compound  symmetry  system  method  remark  result  experiment
Cd17LuS18  No. 160  -  DFT-LDA  -  calculated maximum gap around the Fermi energy 0.982 eV; calculated energy gap between occupied and unoccupied states 0.000 eV  -
Ni4Pt4Fe  No. 139  -  EAM (force field)  -  elastic stiffness constant C44 81.49 GPa; Poisson's ratio (Voigt–Reuss–Hill average) 0.375; aggregate compressional wave velocity VP 4.147 km/s; S-wave velocity of the polycrystalline material 1.853 km/s; ΘD (elastic) 268.9 K  -
AgRbCsSb  No. 11  neutral cesium monovacancy, 32-atom host supercell  r2SCAN meta-GGA  -  calculated maximum gap around the Fermi energy 1.366 eV; calculated energy gap between occupied and unoccupied states 0.000 eV  -
VAgSrTe3  No. 11  -  r2SCAN meta-GGA  -  density of states N(E) averaged over approximately EF ± 0.4 eV 0.507 states/eV per atom; spin polarization around the Fermi energy 75.54 %; largest local magnetic moment (spin contribution) 2.420 μB  -
aluminum vanadate  No. 216  -  B3PW91  -  calculated maximum gap around the Fermi energy 5.236 eV; calculated energy gap between occupied and unoccupied states 5.236 eV  -
AlPt2Co3  No. 123  (101) surface plane, film 10.4 angstroms in thickness  rev-vdW-DF2  -  density of states N(E) averaged over approximately EF ± 0.2 eV 1.317 states/eV per atom; spin polarization around the Fermi energy -56.26 %; largest local magnetic moment (spin contribution) 1.951 μB  -
AsPN2F4  No. 8  -  r²SCAN+D3(BJ)  doubtful  hole effective mass (harmonic mean over directions) 3.152 m_e  -
α-copper gallium oxide  -  (10-10) surface plane, film 5.1 angstroms in thickness  HSE06 hybrid DFT  doubtful: the gap is so narrow that the bands may be crossed or inverted  calculated Eg (direct) 0.724 eV  bulk CuGaO2 (Pna21): band gap = 1.47 eV (powder, diffuse reflectance absorption edge)